Crystal, Space group, Case, Functional, Remark, Result, observed
hexagonal ordered Ta0.5Nb0.5C, #174, +0.75% uniaxial strain along [0001], AM05, -, density of states within about 0.4 eV of the Fermi level 0.569 states/eV per atom, -
trigonal ZnCd2S3, #156, -, DFT (PBE), -, shear modulus (Hill average) 20.71 GPa; Young's modulus (Hill average) 55.49 GPa; elastic constant C11 88.35 GPa; elastic constant C12 41.84 GPa; elastic constant C13 38.95 GPa, -
rhombohedral SnCdS3, #148, -, PBE+D3(BJ), -, volume 21.9 Å³ per atom, -
MgZn3O4, I-42m, +1.5% biaxial strain in the (001) plane, PET-OMAD-S (machine-learned potential), -, "energy relative to the unstrained cell 1.662 meV/atom; mean in-plane stress, positive in tension 1.450 GPa", -
trigonal Pb3Si, #156, -, rVV10, -, volume 37.2 Å³ per atom, -
orthorhombic ordered CsPbCl1.5Br1.5, #47, -, DFT (PBE), -, electron effective mass 0.19 electron masses, -
hexagonal TaN, #194, on the lattice of MoN, DFT (PBEsol), -, mean distance to the nearest neighbour 2.153 Å; mean distance from the Ta site to its 6 nearest neighbours 2.162 Å, -
La-123 (Cu3LaBa2O7), -, at 2.5 GPa, r2SCAN meta-GGA, -, lattice constant a 3.860 Å; lattice constant b 3.907 Å; lattice constant c 11.65 Å; density 6.768 g/cm³; mean distance to the nearest neighbour 2.094 Å; shortest distance from O to its first shell of neighbours 1.848 Å, "Cu3LaBa2O7 (La-123 structure, Pmmm): a = 3.923, c = 11.782 Å (X-ray diffraction, on the paper's own axes)"
Ba3PbTa2O9, P-3m1, -, DFT (PBEsol), -, formation energy -2.78 eV per atom, -
monoclinic ZrGeSi2O8, #5, "-4.5% biaxial strain in the (100) plane, other dimensions held", PW91, doubtful, hole mass (harmonic mean over directions) 3.140 m_e, -
Mo2WS9, P-3m1, -, DFT (PBEsol), -, density 3.695 g/cm³; mean distance to the nearest neighbour 2.309 Å; lattice constant a 6.543 Å; lattice constant c 8.052 Å; mean distance from the S site to its 2 nearest neighbours 2.317 Å, -
face-centered cubic Ag, -, -, DFT (PBEsol), -, volume 16.6 Å³ per atom, "volume 17.05 Å³/atom (293 K, diffraction)"